With r2SCAN+rVV10, we obtain for the point defect Zn$_{Cu}$ (site 1 of 2) in tetragonal Ti$_2$IrNiCu$_2$Al$_2$ [No. 115] (1 in every 8 substituted) a substitution energy of 0.10 eV. With r2SCAN+D3(BJ)-ATM+SOC, we obtain for the (10-11) surface of BaCa2P2 [P-3m1] (3.6 Å film) an E$_{vac}$ − E$_{CBM}$ of 1.61 eV. With r²SCAN, we obtain for the point defect Zn$_{Bi}^{×}$ in tetragonal La$_2$CoZnBi [No. 123] (relative to the pure elements, supercell of 30 atoms) a ΔE$_f$ of 2.30 eV. Calculations on tetragonal MnPd$_2$Ga [No. 139] with GGA-PBEsol yield a wavenumber of the lowest-lying optical phonon at the Brillouin zone centre (negative if imaginary) of 103.9 cm^-1. Calculations on the point defect Ir$_{Ti}^{×}$ in tetragonal Ti$_2$Ir [No. 139] (27 atoms per supercell) with r²SCAN yield a density of electronic states g(E) within roughly 0.4 eV on either side of the Fermi level of 0.556 states/eV per atom. Calculations on tetragonal RhPd$_2$In$_4$ [No. 139] with vdW-DF3-opt2 yield a density of electronic states g(E) within roughly 0.4 eV on either side of the Fermi level of 0.497 states/eV per atom. Calculations on As substituting for P (2-fold site) in AlSiP3 [Pnma] (1 in 24) with HSE yield a theoretical widest band gap in the vicinity of the Fermi level of 0.823 eV and a theoretical HOMO-LUMO gap of 0.823 eV. With HSE, we obtain for the point defect V$_{Sn}^{×}$ (site 1 of 3) in monoclinic Mg$_6$Sn$_5$Bi [No. 12] (24 atoms per supercell) a density of electronic states g(E) within roughly 0.4 eV on either side of the Fermi level of 0.361 states/eV per atom. With r2SCAN+SOC, we obtain for the (101) surface of La2Rh2Pd [P4/mbm] (5.1 Å film) an electron work function of 2.77 eV. With PET-OMat-S (machine-learned potential), we obtain for orthorhombic Ba$_2$SiTe$_4$ [No. 40] a bulk modulus B$_0$ of 19 GPa. With rev-vdW-DF2, we obtain for GeSb2Te4 [C2/m] a cell volume per atom of 31.1 Å³ per atom. With r²SCAN, we obtain for the point defect V$_{In}^{×}$ in orthorhombic CaCu$_2$In [No. 51] (32 atoms per supercell) a mean radial displacement of the defect's first coordination shell (positive outward) of 0.027 angstrom and a largest host-atom relaxation distance of 0.109 angstrom. Calculations on cubic HfZrRuRh [No. 216] with HLE17 yield a density of electronic states g(E) within roughly 0.2 eV on either side of the Fermi level of 0.785 states/eV per atom. With HSE, we obtain for a (0 1 0) slab of monoclinic AgInZrTe$_3$ [No. 11] (4.1-Å-thick slab) an E$_{vac}$ − E$_{VBM}$ of 5.72 eV. Calculations on a (1 0 0) slab of orthorhombic LaCo$_2$AsN [No. 63] (7.5-Å-thick slab) with r²SCAN yield a theoretical energy gap of 0.00 eV. Measurements on bulk LaCo2AsN (Cmcm) find a band gap of 0 eV (metallic, no gap). Calculations on a (0 1 0) slab of monoclinic TaV$_5$C$_6$ [No. 12] (8.9-Å-thick slab) with r²SCAN yield a surface energy of 3.13 J/m^2. Calculations on tetragonal ZrTa$_2$Al$_4$ [No. 139] with GGA-PBEsol (remark: without LO-TO splitting) yield an ω$_{max}$(Γ) of 428 cm^-1. Calculations on Ir8Pt [I4/mmm] with MACE-MPA-0 (machine-learned potential) yield an E$_f$ of 0.02 eV atom⁻¹. Calculations on orthorhombic In$_3$NP$_2$ [No. 44] with r2SCAN+D3(BJ)-ATM yield a cell volume per atom of 21.7 Å³ per atom. Calculations on the (010) surface of Ti3V [Cmcm] (8.4 Å film) with GGA-PBEsol yield a surface energy of 1.98 J/m^2. Calculations on the (100) surface of Cd4MnS4Se [I-4] (13.8 Å film) with HSE yield a largest on-site spin moment of 4.502 Bohr magnetons. With GGA-PBEsol, we obtain for a (1 1 1) slab of cubic Mn$_2$Rh$_6$B [No. 225] (17.9-Å-thick slab) a density of electronic states g(E) within roughly 0.2 eV on either side of the Fermi level of 1.209 states/eV per atom, a spin polarisation of the electronic states near the Fermi level of 40.58 % and a largest on-site spin moment of 3.906 Bohr magnetons. With GGA-PBEsol, we obtain for tetragonal Ru$_4$Au$_5$ [No. 139] a theoretical energy gap of 0.00 eV. Calculations on the point defect V$_{Sn}^{×}$ (site 1 of 2) in rhombohedral Sn$_3$Se$_4$ [No. 166] (selenium-rich, 28 atoms/cell) with r2SCAN+rVV10 yield a ΔE$_f$ of -0.43 eV. With r2SCAN+rVV10, we obtain for triclinic MnHgC$_4$N$_4$Se$_4$ [No. 1] a largest on-site spin moment of 4.114 Bohr magnetons. Calculations on a (1 1 0) slab of cubic TiRuRhZn [No. 216] (10.6-Å-thick slab) with r2SCAN+SOC yield an electron work function of 4.55 eV. Calculations on the point defect V$_{Pd}^{×}$ (next to 5 In and 7 Pd) in monoclinic Pd$_2$In [No. 12] (palladium-rich, 36 atoms/cell) with GGA-PBEsol yield a ΔE$_f$ of 1.26 eV. With r²SCAN, we obtain for the (100) surface of Ag5Cu2 [C2/m] (9.5 Å film) a surface energy of 1.23 J/m^2. Calculations on monoclinic CaPb$_3$Ag$_4$Bi$_4$ [No. 8] with WC (remark: doubtful: it includes the strain energy of another functional's geometry) yield a ΔE$_{mix}$ vs. P63mc CaAgBi and P63mc PbAgBi of 10.10 meV atom⁻¹. Calculations on the point defect Zr$_{Ta}$ in tetragonal TaVAl$_6$ [No. 123] (1 in every 4 substituted) with MS1 (remark: doubtful: it includes the strain energy of another functional's geometry) yield a substitution energy of -0.46 eV. Calculations on a (1 1 0) slab of tetragonal ZrMoO$_4$ [No. 141] (5.3-Å-thick slab) with GGA-PBEsol yield a surface energy of 1.72 J/m^2. Calculations on the point defect V$_{Sn}^{×}$ in tetragonal Na$_2$MnSnSe$_4$ [No. 82] (relative to the pure elements, supercell of 32 atoms) with MACE-MPA-0 (machine-learned potential) yield a ΔE$_f$ of 2.79 eV.